{"compound": "Ag1 Al1 Pd1 Zr1", "space_group": "No. 216", "method": "r²SCAN", "volume [Å3/atom]": 17.2}
{"compound": "PdSi2", "space_group": "Fm-3m", "method": "HSE12+SOC", "volume [Å3/atom]": 15.7}
{"compound": "cubic LaFeO3", "space_group": "Pm-3m", "experiment": "LaFeO3 (Pnma): volume = 12.14 Å³/atom (275 K, diffraction)", "method": "PET-OMat-S (machine-learned potential)", "volume [Å3/atom]": 12.4}
{"compound": "tetragonal SrCuO2", "method": "r²SCAN", "volume [Å3/atom]": 13.2}
{"compound": "V4NbB4", "space_group": "I4/m", "method": "r²SCAN", "volume [Å3/atom]": 11.1}
{"compound": "In1 Si1 Sr2", "space_group": "No. 5", "method": "HSE", "volume [Å3/atom]": 32.1}
{"compound": "Sr4 Te3", "space_group": "No. 166", "system": "under 2 GPa pressure", "method": "optB88-vdW", "volume [Å3/atom]": 38.1}
{"compound": "TaHfSe4", "space_group": "P2/m", "method": "r2SCAN+D3(BJ)", "volume [Å3/atom]": 23.4}